Q: What does r2SCAN+D4 give for AlLiSiO4 (I-4, no. 82)?
A: The volume per atom is 11.3 Å^3/atom.
Experimentally, AlLiSiO4 (Pna21) has a volume of 11.54 Å³/atom (diffraction).

Q: What does r2SCAN+U give for FeVO4 (Cmcm)?
A: The calculated lowest direct bandgap is 2.42 eV.
In experiments on FeVO4 (P-1), the optical gap is 2.1 eV.